Computed values

1. ordered AlSb0.5As0.5 in #113, superlattice period 2 + 2: PBEsol+D3(BJ) volume per atom 26 A^3/atom
2. Zr2Al3 in Fdd2: HSE06 (remark: doubtful: it includes the strain energy of another functional's geometry) enthalpy of formation -0.6 eV/atom [experiment: formation enthalpy = -298 kJ/mol, or -0.6177 eV/atom (orthorhombic Al3Zr2 type (oF40), 298 K, solution calorimetry in liquid Al)]
3. Li2Lu2Pd2SiGe in #160, superlattice period 1 + 1: LDA (VWN) electron band mass 0.36 m0
4. Ti3MoCu2 in #123: PET-OMat-S (machine-learned potential) enthalpy of formation -0.1 eV/atom
5. Co8FeAg in P2/c, 2 + 2 superlattice: r2SCAN total magnetic moment per atom 1.8 μB/atom
6. Fe2CoAl4 in #139: r2SCAN enthalpy of formation -0.2 eV/atom
7. AlAg in #187, superlattice period 3 + 3: r2SCAN density of states N(E) averaged over approximately E_F ± 0.4 eV 0.313 states/eV per atom
8. RhLi2Ga in #11: PBEsol volume per atom 14 A^3/atom [experiment: RhLi2Ga (F-43m): volume = 13.72 Å³/atom (diffraction)]
9. Co2SiGe in C2/m, 2 + 2 superlattice: r2SCAN density of states N(E) averaged over approximately E_F ± 0.4 eV 0.590 states/eV per atom
10. PtWSe4 in R-3m, 1 + 1 superlattice: r2SCAN+rVV10 density of states N(E) averaged over approximately E_F ± 0.4 eV 0.301 states/eV per atom
11. Ti2CuZn3 in R-3m: LDA (remark: doubtful: it includes the strain energy of another functional's geometry) enthalpy of formation -0.2 eV/atom
12. Sc4CoZnAlGa in #166, superlattice period 2 + 2: SevenNet-0 (machine-learned potential) second-order elastic constant C44 17.33 GPa, ν_VRH 0.384, longitudinal sound velocity v_l (polycrystalline) 4.743 km s⁻¹, speed of sound (shear waves, polycrystal) 2.060 km s⁻¹, Debye characteristic temperature from elastic data 264.1 K
13. FeCoNi2 in #123: MACE-MPA-0 (machine-learned potential) enthalpy of formation -0.1 eV/atom
14. InNbO4 in P21212: HSE06 volume per atom 12 A^3/atom [experiment: InNbO4 (P2/c): volume = 11.96 Å³/atom (diffraction)]
15. Cs2AuCuTeSe in #12, superlattice period 2 + 2: SOGGA electron band mass 0.36 m0
16. Hf4MnFeIr2 in #129, superlattice period 2 + 2: PBEsol density of states N(E) averaged over approximately E_F ± 0.4 eV 0.492 states/eV per atom, electron spin polarization in an energy window around E_F 30.30 %, highest spin moment of any atom 1.153 μB, spin-orbit-induced magnetic anisotropy energy (positive for an easy axis) 0.013 meV per atom, magneto-crystalline anisotropy energy (MAE) per volume (positive values favour an easy axis) 0.125 MJ/m³, orbital magnetic moment of the most magnetic element 0.015 μB